## CdIn2SiAs4 (I-42m)
GW (G₀W₀@r2SCAN) results
theoretical band gap: 1.00 eV

## LiSrAuS2 (P2/c)
HSE06 results
theoretical band gap: 3.00 eV

## Sr4CaO5 (I4/m)
GW (G₀W₀@r2SCAN) results
theoretical band gap: 5.75 eV

## Cs4In2S5 (P-1)
r2SCAN+rVV10 results
theoretical band gap: 2.68 eV

## GeSb4Se7 (P-3m1)
GW (G₀W₀@HSE06) results
theoretical band gap: 0.52 eV

## C4H2Cl2N4O2 (C2/c)
HSE06 results
theoretical band gap: 3.50 eV

## Rh3IrIn4 (P4/mmm)
HSE06 results
theoretical band gap: 0.00 eV

## CaCo2O4 (I41/a)
HSE06 results
theoretical band gap: 2.94 eV

## YInTeO6 (P-31c)
HSE06 results
theoretical band gap: 4.73 eV

## Na2Ca3PuS6 (C2/m)
HSE06 results
theoretical band gap: 1.81 eV

## C15H9BrN2O3S (P-1)
HSE06 results
theoretical band gap: 2.93 eV

## Sr2MgWO6 (strontium magnesium tungstate) (I4/m)
HSE06 results
theoretical band gap: 4.48 eV
experiment: optical gap 3.6 eV (at room temperature, from the onset of optical absorption)

## C22H22CoN4O6 (P-1)
HSE06 results
theoretical band gap: 3.21 eV

## Mn3FeAsP3 (Pm)
HSE06 results
theoretical band gap: 0.00 eV

## Rb7DyFe6O2(PO4)8 (P-1)
HSE06 results
remark: 4f levels left out
theoretical band gap: 3.72 eV

## KErIn2Br6 (R3)
HSE06 results
remark: 4f levels left out
theoretical band gap: 4.04 eV